{"formula": "rhombohedral ordered Mg0.25Cd0.75S0.5Se0.5", "sg": "R3m", "xc": "PET-MAD-S 1.6 (machine-learned potential)", "volume [A^3/atom]": 21}
{"formula": "monoclinic BiTe2", "sg": "C2/m", "xc": "PBEsol", "volume [A^3/atom]": 32}
{"formula": "monoclinic Cu2CdSnSTe3", "sg": "Cm", "xc": "PBEsol", "volume [A^3/atom]": 27}
{"formula": "anatase-type zirconium dioxide", "sg": "I41/amd", "xc": "PBEsol", "volume [A^3/atom]": 14, "expt.": "ZrO2 (P21/c): volume 11.74 Å³/atom (diffraction)"}
{"formula": "rhombohedral In2Al5As6P", "sg": "R3m", "xc": "r2SCAN", "volume [A^3/atom]": 24}
{"formula": "Ag2CdGeSSe3", "sg": "Cm", "xc": "HSE06", "volume [A^3/atom]": 26}
{"formula": "tetragonal Zn4NiCuGa2", "sg": "P4/mmm", "xc": "PBEsol", "volume [A^3/atom]": 14}
{"formula": "monoclinic TiZrVTe6", "sg": "Cm", "case": "+0.8% biaxial strain in the (001) plane", "xc": "r²SCAN+rVV10", "volume [A^3/atom]": 28}
{"formula": "monoclinic Co5Pd2", "sg": "C2/m", "xc": "EAM (force field)", "volume [A^3/atom]": 12}
{"formula": "cubic ordered PuAs0.75P0.25", "sg": "Pm-3m", "case": "+0.5% biaxial strain in the (001) plane", "xc": "r2SCAN", "volume [A^3/atom]": 26}
{"formula": "trigonal ordered WTiS2.5Se1.5", "sg": "P3m1", "xc": "r²SCAN+rVV10", "volume [A^3/atom]": 20}
{"formula": "orthorhombic OsRhPtNi", "sg": "Pmmm", "case": "+2.4% biaxial strain in the (010) plane", "xc": "r2SCAN", "volume [A^3/atom]": 14}